Within HSE06, cubic ordered Ba$_{0.5}$Sr$_{0.5}$Ta$_{0.5}$Nb$_{0.5}$O$_{3}$ in No. 216 (remark: doubtful: it includes the strain energy of another functional's geometry) is found to have a formation energy of -2.90 eV/atom.
tetragonal Al6 Co3 Pt1 Ru2 in No. 123 was studied in MN15-L, where its magnetic moment equals 0.06 μB/atom.
tetragonal As4 Cd2 In1 V1 in No. 82 (under biaxial strain of -0.75% in the (001) plane) was studied in HSE03, where its theoretical smallest direct gap equals 0.825 eV, its energy relative to the unstrained cell equals 0.569 meV/atom and its mean in-plane stress, positive in tension equals -0.459 GPa.
Within WC, triclinic P1 Sn1 Te3 in No. 2 is found to have a density of states within about 0.4 eV of the Fermi level of 0.393 states/eV per atom.
Fe6In2N in P4/mmm was studied in HSEsol (remark: doubtful: the cells may be in different spin or electronic states, so their differences needn't come from the stated change), where its magnetic moment equals 1.74 μB/atom.
Within PBEsol+DMFT, Fe3CoAl4 in P4/mmm (at 4 GPa) is found to have a largest lasting moment of a d shell in the paramagnet of 0.558 μB, a largest instantaneous moment of a d shell of 1.700 μB and a mass enhancement of the quasiparticles of 1.647.
tetragonal O2 Si1 in No. 141 was studied in LDA, where its hole mass (harmonic mean over directions) equals 2.465 m_e.
rhombohedral In2 N1 Sb1 in No. 160 (+4.5% [0001]/[11$\bar{2}$0] shear strain) was studied in PET-OMat-S (machine-learned potential), where its energy relative to the unstrained cell equals 1.625 meV/atom and its shear stress equals 0.484 GPa.
monoclinic ordered Cs$_{0.5}$Rb$_{0.5}$KPtTe$_{2}$ in No. 5 (under biaxial strain of -0.5% in the (010) plane) was studied in PET-OMat-S (machine-learned potential), where its volume equals 35.8 Å³/atom.
Within rVV10, monoclinic C$_{6}$H$_{18}$BGaO in No. 14 is found to have a volume of 8.4 Å³/atom. Measurements on C6H18BGaO (P21/c) find a volume of 9.26 Å³/atom (190 K, diffraction).
Within PBEsol, orthorhombic Cd1 Cu2 Ge1 S4 in No. 31 (at 12 gigapascals) is found to have a median energy of the optical transitions of 4.961 eV.
Within PBEsol, rhombohedral Cr1 O3 W1 in No. 167 is found to have a theoretical band gap of 0.00 eV.
trigonal B2 In2 Ti1 V3 in No. 156 was studied in SevenNet-0 (machine-learned potential), where its volume equals 14.6 Å³/atom.
orthorhombic Fe1 Ni1 Pt1 Si3 in No. 25 was studied in PET-OMat-S (machine-learned potential), where its shear modulus (Hill average) equals 17.93 GPa, its Young's modulus (Hill average) equals 51.95 GPa, its Poisson's ratio (Hill average) equals 0.449, its longitudinal speed of sound in a polycrystal equals 4.963 km/s, its transverse speed of sound in a polycrystal equals 1.509 km/s and its elastic Debye temperature equals 213.2 K.
CoNiHf3Si4 in Cm was studied in HSE06, where its density of states within about 0.2 eV of the Fermi level equals 0.310 states/eV per atom.
tetragonal Cu1 Ni1 Ti4 in No. 123 (at 4 gigapascals) was studied in r²SCAN, where its lattice constant a equals 2.939 Å, its lattice constant c equals 10.03 Å, its density equals 6.012 g/cm³, its mean distance to the nearest neighbour equals 2.620 Å, its shortest distance from Ni to its first shell of neighbours equals 2.578 Å and its longest distance from Ni to its first shell of neighbours equals 2.578 Å.